Calculated properties

1. cubic SrF₂: BEEF-vdW isotropic shear modulus 29.8 GPa, isotropic Young's modulus 76.2 GPa, isotropic Poisson's ratio 0.280, elastic constant C11 108 GPa, elastic constant C12 32.4 GPa, elastic constant C13 32.4 GPa; vs lab value: shear modulus = 34.5 GPa, Young's modulus = 89 GPa, Poisson's ratio = 0.288 (260 K, Hill average of single-crystal elastic constants), C11 = 123.5 GPa (fluorite, single crystal, 300 K, ultrasonic), C12 = 45 GPa
2. La2Zr2O7 [Fd-3m]: r²SCAN isotropic shear modulus 89.3 GPa, isotropic Young's modulus 228 GPa, isotropic Poisson's ratio 0.276, elastic constant C11 282 GPa, elastic constant C12 114 GPa, elastic constant C13 114 GPa; vs lab value: shear modulus = 94.2 GPa (pyrochlore, ceramic, 298 K, fully dense value, ultrasonic pulse-echo), Young's modulus = 204.6 GPa (polycrystal, 98.75% dense, ultrasonic reflection), Poisson's ratio = 0.28
3. marcasite-type FeSe₂ [Pnnm]: vdW-DF2 isotropic shear modulus 68.6 GPa, isotropic Young's modulus 163 GPa, isotropic Poisson's ratio 0.187, elastic constant C11 168 GPa, elastic constant C12 30.0 GPa, elastic constant C13 56.0 GPa
4. karrooite (MgTi2O5) [Cmcm]: HSEsol isotropic shear modulus 83.8 GPa, isotropic Young's modulus 219 GPa, isotropic Poisson's ratio 0.308, elastic constant C11 352 GPa, elastic constant C12 167 GPa, elastic constant C13 119 GPa; vs lab value: Young's modulus = 250 GPa (298 K)
5. LuNi₂B₂C [I4/mmm]: vdW-DF-cx isotropic shear modulus 77.0 GPa, isotropic Young's modulus 205 GPa, isotropic Poisson's ratio 0.331, elastic constant C11 289 GPa, elastic constant C12 174 GPa, elastic constant C13 142 GPa; vs lab value: C11 = 293.9 GPa (77 K, ultrasonic phase method), C12 = 163.4 GPa (77 K, ultrasonic phase method)
6. YCu₂ [Imma]: SCAN isotropic shear modulus 19.4 GPa, isotropic Young's modulus 54.4 GPa, isotropic Poisson's ratio 0.398, elastic constant C11 139 GPa, elastic constant C12 64.6 GPa, elastic constant C13 99.5 GPa
7. rock-salt CrN [Fm-3m]: HSE06+D3 isotropic shear modulus 221 GPa, isotropic Young's modulus 530 GPa, isotropic Poisson's ratio 0.197, elastic constant C11 691 GPa, elastic constant C12 91.2 GPa, elastic constant C13 91.2 GPa; vs lab value: Young's modulus = 400 GPa (B1-NaCl); CrN (Fm-3m): Poisson's ratio = 0.22 (film), C11 = 540 GPa (film, X-ray diffraction strain analysis of a polycrystalline coating)
8. calcite-type FeCO₃: r2SCAN+D4 isotropic shear modulus 47.7 GPa, isotropic Young's modulus 127 GPa, isotropic Poisson's ratio 0.334, elastic constant C11 233 GPa, elastic constant C12 123 GPa, elastic constant C13 85.2 GPa; vs lab value: shear modulus = 51 GPa (siderite, isotropic polycrystalline average), Poisson's ratio = 0.32 (siderite, isotropic polycrystal average), C11 = 229 GPa (by Brillouin spectroscopy), C12 = 112 GPa (by Brillouin spectroscopy), C13 = 75 GPa (by Brillouin spectroscopy); FeCO3 (siderite, R-3c): Young's modulus = 125 GPa (film, 298 K, average, polycrystalline corrosion scale grown on carbon steel, Vickers micro-indentation)
9. orthorhombic perovskite NdScO₃: vdW-DF3-opt2 isotropic shear modulus 85.6 GPa, isotropic Young's modulus 220 GPa, isotropic Poisson's ratio 0.284, elastic constant C11 279 GPa, elastic constant C12 112 GPa, elastic constant C13 129 GPa
10. α-Zr [P6₃/mmc]: PBE+D3 isotropic shear modulus 34.6 GPa, isotropic Young's modulus 93.0 GPa, isotropic Poisson's ratio 0.344, elastic constant C11 153 GPa, elastic constant C12 66.1 GPa, elastic constant C13 70.3 GPa; vs lab value: shear modulus = 35 GPa (hcp), Young's modulus = 94.5 GPa (hcp, average), Poisson's ratio = 0.34 (298 K), C11 = 143.4 GPa (hcp, single crystal, 298 K), C12 = 72.5 GPa (α, single crystal), C13 = 65.3 GPa (single crystal, 298 K)
11. alpha-Sc: r2SCAN+D4 isotropic shear modulus 37.7 GPa, isotropic Young's modulus 92.9 GPa, isotropic Poisson's ratio 0.233, elastic constant C11 111 GPa, elastic constant C12 44.2 GPa, elastic constant C13 21.5 GPa; vs lab value: shear modulus = 29.1 GPa (hexagonal), Young's modulus = 74.4 GPa (CRC handbook value), Poisson's ratio = 0.279 (hcp, α, 298 K), C11 = 99.3 GPa (single crystal), C12 = 39.7 GPa (single crystal), C13 = 29.5 GPa (single crystal, 300 K)
12. rock-salt NaBr [Fm-3m]: revPBE isotropic shear modulus 9.73 GPa, isotropic Young's modulus 24.3 GPa, isotropic Poisson's ratio 0.248, elastic constant C11 29.9 GPa, elastic constant C12 9.1 GPa, elastic constant C13 9.1 GPa; vs lab value: shear modulus = 11.6 GPa, Young's modulus = 29.26 GPa (NaCl structure, polycrystal, 298 K, Voigt-Reuss-Hill average of single-crystal constants, from single-crystal elastic constants), Poisson's ratio = 0.264 (rock salt, 295 K, Hill average of single-crystal elastic constants, ultrasonic pulse), C11 = 38.7 GPa (rock-salt, single crystal, 293 K), C12 = 9.95 GPa (single crystal, 240 K)
13. AlSb [F-43m]: r2SCAN0 isotropic shear modulus 35.1 GPa, isotropic Young's modulus 88.1 GPa, isotropic Poisson's ratio 0.255, elastic constant C11 92.7 GPa, elastic constant C12 43.5 GPa, elastic constant C13 43.5 GPa; vs lab value: shear modulus = 31.9 GPa, Young's modulus = 83 GPa (polycrystal, 298 K), Poisson's ratio = 0.26 (polycrystal, 298 K), C11 = 89.4 GPa (ZnS type, single crystal, adiabatic), C12 = 44.2 GPa (single crystal, 298 K, adiabatic)
14. chalcopyrite CdGeAs₂: vdW-DF-cx isotropic shear modulus 27.5 GPa, isotropic Young's modulus 71.5 GPa, isotropic Poisson's ratio 0.298, elastic constant C11 86.2 GPa, elastic constant C12 45.9 GPa, elastic constant C13 47.7 GPa; vs lab value: shear modulus = 28 GPa, Young's modulus = 76 GPa, Poisson's ratio = 0.315, C11 = 94.5 GPa (tetragonal, single crystal, 298 K), C12 = 60.5 GPa (single crystal), C13 = 59.7 GPa (chalcopyrite, single crystal, 290 K, ultrasonic wave velocity)
15. YAB (YAl₃(BO₃)₄): HSEsol isotropic shear modulus 91.2 GPa, isotropic Young's modulus 239 GPa, isotropic Poisson's ratio 0.312, elastic constant C11 428 GPa, elastic constant C12 224 GPa, elastic constant C13 104 GPa; vs lab value: C11 = 404.7 GPa (295 K, ultrasonic pulse-echo), C12 = 211.4 GPa (295 K, ultrasonic pulse-echo), C13 = 97.5 GPa (295 K, ultrasonic pulse-echo)
16. rock-salt LiI: B3LYP isotropic shear modulus 9.49 GPa, isotropic Young's modulus 24.2 GPa, isotropic Poisson's ratio 0.275, elastic constant C11 24.7 GPa, elastic constant C12 14.5 GPa, elastic constant C13 14.5 GPa; vs lab value: shear modulus = 10.89 GPa (rock salt, single crystal, 295 K, Hill average of single-crystal constants, ultrasonic pulse), Young's modulus = 27.45 GPa (NaCl structure, polycrystal, 298 K, Voigt-Reuss-Hill average of single-crystal constants, from single-crystal elastic constants), Poisson's ratio = 0.264 (single crystal, 300 K), C11 = 29.2 GPa (an adiabatic constant, at room temperature), C12 = 14 GPa (rock salt, single crystal)
17. Fe₂As [P4/nmm]: r2SCAN+rVV10 isotropic shear modulus 32.5 GPa, isotropic Young's modulus 88.8 GPa, isotropic Poisson's ratio 0.367, elastic constant C11 151 GPa, elastic constant C12 77.3 GPa, elastic constant C13 88.4 GPa
18. BaZnF₄ [Cmc2₁]: HSE06+D3 isotropic shear modulus 27.3 GPa, isotropic Young's modulus 71.6 GPa, isotropic Poisson's ratio 0.310, elastic constant C11 142 GPa, elastic constant C12 45.3 GPa, elastic constant C13 68.5 GPa
19. MnSiO3 [P21/c]: RPBE isotropic shear modulus 25.4 GPa, isotropic Young's modulus 70.7 GPa, isotropic Poisson's ratio 0.395, elastic constant C11 219 GPa, elastic constant C12 88.3 GPa, elastic constant C13 104 GPa
20. gamma-CuI [F-43m]: r²SCAN isotropic shear modulus 16.3 GPa, isotropic Young's modulus 43.5 GPa, isotropic Poisson's ratio 0.333, elastic constant C11 55.8 GPa, elastic constant C12 37.4 GPa, elastic constant C13 37.4 GPa; vs lab value: C11 = 45.1 GPa (sphalerite), C12 = 30.7 GPa (sphalerite)
21. Cs₂CuCl₄ [Pnma]: optB86b-vdW isotropic shear modulus 5.47 GPa, isotropic Young's modulus 14.7 GPa, isotropic Poisson's ratio 0.343, elastic constant C11 27.8 GPa, elastic constant C12 6.9 GPa, elastic constant C13 12.3 GPa
22. Al2SiO4(OH)2 [Pnma]: revTPSS isotropic shear modulus 105 GPa, isotropic Young's modulus 257 GPa, isotropic Poisson's ratio 0.224, elastic constant C11 335 GPa, elastic constant C12 81.1 GPa, elastic constant C13 115 GPa
23. W₅B₂₁ [P6₃/m]: r2SCAN+D4 isotropic shear modulus 261 GPa, isotropic Young's modulus 606 GPa, isotropic Poisson's ratio 0.162
24. beta-PbF₂: revPBE+D3 isotropic shear modulus 21.9 GPa, isotropic Young's modulus 59.1 GPa, isotropic Poisson's ratio 0.347, elastic constant C11 99.0 GPa, elastic constant C12 47.0 GPa, elastic constant C13 47.0 GPa; vs lab value: shear modulus = 22.97 GPa (fluorite, single crystal, 300 K, Hill average of single-crystal constants, ultrasonic pulse), Young's modulus = 60.6 GPa (β), Poisson's ratio = 0.333 (fluorite, single crystal, 300 K, Hill average of single-crystal constants, ultrasonic pulse), C11 = 88.8 GPa (cubic, single crystal, 300 K), C12 = 47.2 GPa (fluorite, single crystal)
25. C15 CaAl₂ [Fd-3m]: PBE+D3 isotropic shear modulus 46.0 GPa, isotropic Young's modulus 110 GPa, isotropic Poisson's ratio 0.200, elastic constant C11 123 GPa, elastic constant C12 30.2 GPa, elastic constant C13 30.2 GPa; vs lab value: Young's modulus = 85.5 GPa (nanoindentation), C11 = 97 GPa
26. bcc Ta: MS2 isotropic shear modulus 67.5 GPa, isotropic Young's modulus 183 GPa, isotropic Poisson's ratio 0.354, elastic constant C11 284 GPa, elastic constant C12 172 GPa, elastic constant C13 172 GPa; vs lab value: shear modulus = 69 GPa (bcc (A2)), Young's modulus = 189 GPa (bcc), Poisson's ratio = 0.35 (annealed), C11 = 267 GPa (bcc), C12 = 154.5 GPa (bcc, 298 K)
27. CeNiC₂ [Amm2]: r2SCAN+rVV10 isotropic shear modulus 87.9 GPa, isotropic Young's modulus 219 GPa, isotropic Poisson's ratio 0.249, elastic constant C11 199 GPa, elastic constant C12 70.1 GPa, elastic constant C13 82.6 GPa
28. skutterudite CeOs₄P₁₂: r2SCAN+rVV10 isotropic shear modulus 133 GPa, isotropic Young's modulus 323 GPa, isotropic Poisson's ratio 0.220, elastic constant C11 374 GPa, elastic constant C12 102 GPa, elastic constant C13 102 GPa
29. zircon (ZrSiO₄): LDA isotropic shear modulus 107 GPa, isotropic Young's modulus 278 GPa, isotropic Poisson's ratio 0.304, elastic constant C11 437 GPa, elastic constant C12 74.4 GPa, elastic constant C13 157 GPa; vs lab value: shear modulus = 108.92 GPa (zircon, single crystal, 298 K, Hill average from single-crystal elastic constants, ultrasonic pulse), Young's modulus = 206 GPa (zircon), Poisson's ratio = 0.25 (zircon, 298 K), C11 = 431.4 GPa (zircon, 293 K, resonant ultrasound spectroscopy), C12 = 69.2 GPa (zircon), C13 = 149 GPa (zircon, single crystal, 298 K, nonmetamict)
30. Ba2YCu3O7 [Pmmm]: PBE+D3 isotropic shear modulus 59.2 GPa, isotropic Young's modulus 153 GPa, isotropic Poisson's ratio 0.290, elastic constant C11 224 GPa, elastic constant C12 122 GPa, elastic constant C13 67.6 GPa; vs lab value: shear modulus = 38.9 GPa (207 K, bulk YBCO with microcracks), Young's modulus = 182 GPa (orthorhombic, 300 K, self-flux grown, AFM force spectroscopy), Poisson's ratio = 0.26 (nominal oxygen content)
31. CuAs₂O₄ [P4₂/mbc]: r2SCAN0 isotropic shear modulus 20.5 GPa, isotropic Young's modulus 52.3 GPa, isotropic Poisson's ratio 0.277, elastic constant C11 38.9 GPa, elastic constant C12 30.4 GPa, elastic constant C13 18.8 GPa
32. rhombohedral BiFeO₃: vdW-DF-cx isotropic shear modulus 40.1 GPa, isotropic Young's modulus 108 GPa, isotropic Poisson's ratio 0.347, elastic constant C11 225 GPa, elastic constant C12 136 GPa, elastic constant C13 62.4 GPa; vs lab value: C11 = 215 GPa (by acoustic pump-probe spectroscopy, on a single crystal)